We ran PBEsol+DMFT on YLuTi2O6 (P-3m1) and found that its largest persistent d-electron local moment in the paramagnet is 0.577 μB, its largest instantaneous d-shell magnetic moment is 1.358 μB and its quasi-particle mass in units of the bare band mass is 2.062.

We ran r2SCAN meta-GGA on monoclinic NbWCN (Pm) (-1.5% (001) biaxial strain, out-of-plane dimension fixed) (remark: doubtful) and found that its E_strained − E_unstrained is 9.416 meV/atom.

When tetragonal Ca2SnPbAsP (P4mm) is calculated with DFT-LDA, the theoretical energy band gap is 0.00 eV.

When rhombohedral Mg3Al2O6 (R3m) is calculated with optPBE-vdW, the hole effective mass (harmonic mean over directions) is 3.004 mₑ.

We ran PET-MAD-S 1.6 (machine-learned potential) on LuCuHgAs2 (P3m1) and found that its heat of formation is -0.55 eV per atom.

When KCuBi2O2Se2 (P-4m2) is calculated with GGA-PBEsol, the frequency of the lowest Γ-point optical mode (negative values denote imaginary frequencies) is -106.7 1/cm.

When tetragonal PdSn3P4 (I-42m) is calculated with SCAN (remark: doubtful: it includes the strain energy of another functional's geometry), the heat of formation is -0.07 eV per atom.

We ran GGA-PBEsol on Fe5Co2Ni (R3m) and found that its K0 is 213 GPa.

When tetragonal Nb8Al (I4/mmm) is calculated with WC, the theoretical energy band gap is 0.00 eV.

When cubic SrPd5 (F-43m) is calculated with HSE06 hybrid DFT, the volume per atom is 18.1 Å^3/atom. As measured, SrPd5 (P6/mmm) has a volume of 18.66 Å³/atom (diffraction).

When trigonal HfZrMoS6 (P-31m) is calculated with rev-vdW-DF2, the volume per atom is 20.4 Å^3/atom.

When Sr6SnSiO2 (P4/mmm) (on the lattice of Ca6SnSiO2) is calculated with r2SCAN meta-GGA, the N(E) within ~0.2 eV of EF is 0.034 states/eV per atom, the Hill-averaged shear modulus GH is 63.62 GPa, the E_VRH is 160.4 GPa, the elastic constant C11 is 193.7 GPa, the elastic constant C12 is 83.14 GPa and the elastic constant C13 is 57.76 GPa.

We ran SG4 on KTaSe2 (P63/mmc) and found that its elastic constant C13 is 33.79 GPa, its elastic constant C33 is 132.8 GPa, its elastic constant C44 is 40.30 GPa, its Poisson's ratio (Hill) is 0.233, its longitudinal wave speed cL in a polycrystal is 4.171 km/s and its shear sound speed (polycrystalline) is 2.461 km/s.

We ran PBEsol+DMFT on cubic MnCo (Pm-3m) and found that its largest persistent d-electron local moment in the paramagnet is 3.127 μB and its largest instantaneous d-shell magnetic moment is 3.385 μB.

We ran GGA-PBEsol on RbCdSbCl6 (P312) (-1.2% biaxial strain in the (0001) plane) and found that its E_strained − E_unstrained is 0.855 meV/atom and its mean biaxial stress (tension positive) is -0.328 GPa.

We ran GGA-PBEsol on cubic PuCo2 (Fd-3m) (remark: doubtful) and found that its elastic constant C44 is 57.25 GPa, its largest atomic spin magnetic moment is 4.477 μB, its Poisson's ratio (Hill) is 0.340, its longitudinal wave speed cL in a polycrystal is 3.660 km/s, its shear sound speed (polycrystalline) is 1.803 km/s and its Debye temperature derived from elastic moduli is 251.3 K.

We ran HSE06+D3(BJ) on hexagonal TaW3Se6Te2 (P-6m2) (remark: doubtful: it includes the strain energy of another functional's geometry) and found that its heat of formation is -0.50 eV per atom.

We ran r2SCAN meta-GGA on monoclinic BaAgBiS3 (P21/m) and found that its heat of formation is -1.05 eV per atom.

When tetragonal Y8AsP3Sb4 (I4/mmm) is calculated with PET-OMat-S (machine-learned potential), the frequency of the lowest Γ-point optical mode (negative values denote imaginary frequencies) is 62.10 1/cm.

When cubic Y3GaO (Pm-3m) is calculated with WC, the N(E) within ~0.2 eV of EF is 0.522 states/eV per atom.

We ran PET-OMat-S (machine-learned potential) on trigonal ordered ZnS0.25Se0.75 (P3m1) and found that its elastic constant C44 is 24.01 GPa, its Poisson's ratio (Hill) is 0.291, its longitudinal wave speed cL in a polycrystal is 4.428 km/s, its shear sound speed (polycrystalline) is 2.403 km/s and its Debye temperature derived from elastic moduli is 281.7 K.

When C2I4O2Pt2 (C2/c) (at 2 GPa) is calculated with r²SCAN0, the theoretical energy band gap is 3.35 eV.

When tetragonal Ag9Cu (P4/m) (-3% (100) biaxial strain) is calculated with PET-OMAD-S (machine-learned potential), the volume per atom is 15.8 Å^3/atom.

When orthorhombic Ca8Pd5AuZn2 (Fmm2) (Fmm2-type order, 17% pairs of dissimilar atoms) is calculated with HSE06 hybrid DFT (remark: doubtful: it includes the strain energy of another functional's geometry), the energy per atom referenced to the Fmm2-ordered phase with 33% unlike pairs is -1.256 meV/atom.

We ran GW (G0W0 from HSE06) on rhombohedral KIrSe2 (R-3m) (fixed KIrS2 cell) and found that its theoretical energy band gap is 2.18 eV.

When rhombohedral PtB (platinum monoboride) (R-3m) is calculated with HSE06 hybrid DFT, the N(E) within ~0.2 eV of EF is 0.125 states/eV per atom.

We ran MACE-MPA-0 (machine-learned potential) on Al4SnGeTe2 (I-4) and found that its volume per atom is 28.9 Å^3/atom.

We ran GGA-PBEsol on Ga4PAs3 (Amm2) and found that its heat of formation is -0.33 eV per atom.

We ran r2SCAN meta-GGA on tetragonal NaAlSi (P4/nmm) (+2% (001) biaxial strain) and found that its N(E) within ~0.2 eV of EF is 0.127 states/eV per atom, its E_strained − E_unstrained is 5.532 meV/atom and its mean biaxial stress (tension positive) is 2.073 GPa.

We ran HSE06+BSE on orthorhombic CaB2O4 (calcium metaborate) (Cccm) and found that its exciton binding energy (lowest direct state) is 0.912 eV, its energy of the first bright exciton is 6.551 eV, its strong-absorption edge at α = 10 × 10⁴ cm⁻¹ is 6.472 eV, its R at 589 nm is 7.329 % and its index of refraction n for 589 nm light is 1.742.

We ran GGA-PBEsol on orthorhombic PdCuPSeS (Cmc21) and found that its N(E) within ~0.2 eV of EF is 0.239 states/eV per atom.

When Al3Cu3SeS5 (P31m) (on the lattice of Sc3Cu3SeS5) is calculated with GGA-PBEsol, the hole effective mass (harmonic mean over directions) is 0.929 mₑ.